According to r²SCAN, Ca6Zn2O in P2_1/c, #14 has a single-crystal elastic constant C11 of 52.3 GPa, a single-crystal elastic constant C12 of 21.3 GPa, a single-crystal elastic constant C13 of 30.4 GPa, a single-crystal elastic constant C22 of 32.6 GPa, a single-crystal elastic constant C23 of 18.5 GPa and a single-crystal elastic constant C33 of 39.7 GPa.

According to r²SCAN, Sr3OsO6 in P-1, #2 has a single-crystal elastic constant C45 of -3.3 GPa, a single-crystal elastic constant C46 of -8.9 GPa and a single-crystal elastic constant C56 of 13.3 GPa.

According to r²SCAN, TiNi2Si2 in I4/mmm, #139 has a single-crystal elastic constant C11 of 223 GPa, a single-crystal elastic constant C12 of 132 GPa, a single-crystal elastic constant C13 of 155 GPa, a single-crystal elastic constant C33 of 306 GPa, a single-crystal elastic constant C44 of 79.2 GPa and a single-crystal elastic constant C66 of 103 GPa.

At the r²SCAN level, Pt2GaSn in P2_1/m, #11 shows a single-crystal elastic constant C44 of 61.8 GPa, a single-crystal elastic constant C55 of 32.6 GPa, a single-crystal elastic constant C66 of 71.2 GPa, a single-crystal elastic constant C15 of -20.3 GPa, a single-crystal elastic constant C25 of -14.2 GPa and a single-crystal elastic constant C35 of -13.0 GPa.

At the r²SCAN level, 6H-SiC in P63mc shows a single-crystal elastic constant C11 of 523 GPa, a single-crystal elastic constant C12 of 110 GPa, a single-crystal elastic constant C13 of 51.7 GPa, a single-crystal elastic constant C33 of 575 GPa and a single-crystal elastic constant C44 of 175 GPa. Experiment gives SiC (P63mc) a C11 of 501 GPa (6-layer polytype, single crystal, 300 K), a C12 of 92 GPa (6H, 70 to 300 K), a C13 of 52 GPa (6-layer polytype, single crystal, 300 K), a C33 of 553 GPa (6H) and a C44 of 163 GPa (6-layer polytype, single crystal, 300 K).

According to r2SCAN+U+rVV10, fluckite CaMn(HAsO4)2·2H2O has a single-crystal elastic constant C44 of 21.7 GPa, a single-crystal elastic constant C55 of 22.4 GPa, a single-crystal elastic constant C66 of 12.2 GPa, a single-crystal elastic constant C14 of 2.5 GPa, a single-crystal elastic constant C15 of 0.4 GPa and a single-crystal elastic constant C16 of -5.4 GPa.

At the r²SCAN level, Ag5BS4 in Pmmn, #59 shows a single-crystal elastic constant C11 of 95.3 GPa, a single-crystal elastic constant C12 of 40.6 GPa, a single-crystal elastic constant C13 of 66.3 GPa, a single-crystal elastic constant C22 of 69.7 GPa, a single-crystal elastic constant C23 of 56.5 GPa and a single-crystal elastic constant C33 of 93.4 GPa.

At the r²SCAN level, ordered Hf0.5Ti0.5Si in Pmn2_1, #31 shows a single-crystal elastic constant C44 of 103 GPa, a single-crystal elastic constant C55 of 94.9 GPa and a single-crystal elastic constant C66 of 153 GPa.

At the r²SCAN level, La(CN2)F in P21/m shows a single-crystal elastic constant C46 of 5.7 GPa.

At the r²SCAN level, ZnGaPS in R3m, #160 shows a single-crystal elastic constant C11 of 155 GPa, a single-crystal elastic constant C12 of 50.5 GPa, a single-crystal elastic constant C13 of 40.9 GPa, a single-crystal elastic constant C33 of 164 GPa, a single-crystal elastic constant C44 of 40.2 GPa and a single-crystal elastic constant C14 of -14.2 GPa.

According to r²SCAN, Zn3SnF8 in Cm, #8 (remark: elastically unstable) has a single-crystal elastic constant C11 of 66.0 GPa, a single-crystal elastic constant C12 of 26.5 GPa, a single-crystal elastic constant C13 of 22.9 GPa, a single-crystal elastic constant C22 of 78.6 GPa, a single-crystal elastic constant C23 of 8.4 GPa and a single-crystal elastic constant C33 of 30.5 GPa.

According to r²SCAN, Rh2ZnIn in P4/mmm, #123 has a single-crystal elastic constant C11 of 262 GPa, a single-crystal elastic constant C12 of 142 GPa, a single-crystal elastic constant C13 of 144 GPa, a single-crystal elastic constant C33 of 273 GPa, a single-crystal elastic constant C44 of 98.8 GPa and a single-crystal elastic constant C66 of 102 GPa.

According to r2SCAN+U, Sr2Ti2O5 in Pbam, #55 has a single-crystal elastic constant C44 of 76.1 GPa, a single-crystal elastic constant C55 of 80.8 GPa and a single-crystal elastic constant C66 of 61.3 GPa.

According to r2SCAN+U, Cr2Ti3Sb(PO4)6 in P1 has a single-crystal elastic constant C44 of 41.1 GPa, a single-crystal elastic constant C55 of 45.9 GPa, a single-crystal elastic constant C66 of 41.6 GPa, a single-crystal elastic constant C14 of -14.4 GPa, a single-crystal elastic constant C15 of -8.4 GPa and a single-crystal elastic constant C16 of -10.9 GPa.

At the r²SCAN level, La8Cu2Zn in C2/m, #12 shows a single-crystal elastic constant C44 of 22.0 GPa, a single-crystal elastic constant C55 of 9.1 GPa, a single-crystal elastic constant C66 of 22.1 GPa, a single-crystal elastic constant C15 of -0.7 GPa, a single-crystal elastic constant C25 of -4.8 GPa and a single-crystal elastic constant C35 of -2.4 GPa.

According to r²SCAN, Ir3Zn5 in I4/mmm, #139 has a single-crystal elastic constant C11 of 327 GPa, a single-crystal elastic constant C12 of 85.8 GPa, a single-crystal elastic constant C13 of 172 GPa, a single-crystal elastic constant C33 of 239 GPa, a single-crystal elastic constant C44 of 112 GPa and a single-crystal elastic constant C66 of 25.9 GPa.